Task: estimate the HSE06 result for the (110) surface plane of W₂MoGe₃Si₃ in I4mm, #107 (9.2 Å film).
Answer: computed electronic band gap 0.00 eV

Measurements on LaScO3 (Pnma) find a band gap of 6.0 eV (onset of optical conductivity).
Q: What does LDA give for LaScO₃ in P2₁/m, #11?
A: The computed electronic band gap is 3.74 eV.

Task: estimate the r2SCAN result for the (110) surface plane of AuAgCuIn₃ in C2/m, #12 (14.1 Å film).
Answer: computed electronic band gap 0.00 eV

Task: estimate the HSE06 result for a (112̄0) surface slab of CaPtAl₂ (about 9 Å thick (on the ordered crystal's own axes)).
Answer: computed electronic band gap 0.00 eV

Task: estimate the HISS result for Ta₅W in P4/mmm, #123.
Answer: computed electronic band gap 0.00 eV

Task: estimate the HSE06 result for the (110) surface plane of Cu₂SnS₂Se in Cmc2₁, #36 (5.8 Å film).
Answer: computed electronic band gap 1.51 eV

Q: What does HSE06 give for the (101) surface plane of Ru₂PtAl₃ in P4/mmm, #123 (11.4 Å film)?
A: The computed electronic band gap is 0.00 eV.

Q: What does PBEsol+D3(BJ) give for AsSeCl in P2₁/m, #11?
A: The computed electronic band gap is 0.98 eV.

Q: What does TM give for the (110) surface plane of ThNiPb in F4̄3m, #216 (9.3 Å film) (remark: doubtful: the gap is so narrow that the bands may be crossed or inverted)?
A: The computed electronic band gap is 0.12 eV.

Q: What does r2SCAN give for the (110) surface plane of SnPtO₄ in I4₁md, #109 (9.3 Å film)?
A: The computed electronic band gap is 0.64 eV.

Task: estimate the HSE06 result for the (100) surface plane of inverse trirutile WV₂O₆ (4.6 Å film).
Answer: computed electronic band gap 2.33 eV

When HgSe (F-43m) is measured, the band gap is 0.0 eV (zero-gap material).
Task: estimate the PBE0 result for HgSe in Cmc2₁, #36.
Answer: computed electronic band gap 0.39 eV

Task: estimate the HSE06+D3(BJ) result for a freestanding sheet of VSn₃SSe₇ in Pm, #6 (2 layers).
Answer: computed electronic band gap 0.45 eV

Task: estimate the rMS-RPBEl result for the (010) surface plane of Rb₂LiAs in Cmcm, #63 (16.4 Å film).
Answer: computed electronic band gap 0.33 eV

Q: What does r2SCAN give for a sheet of Hf2Sn2PtSe10 in Cm (1 layer)?
A: The computed electronic band gap is 1.13 eV.

Q: What does GAM give for BaMg₂AsBi in Cm, #8 (remark: doubtful: the gap is so narrow that the bands may be crossed or inverted)?
A: The computed electronic band gap is 0.04 eV.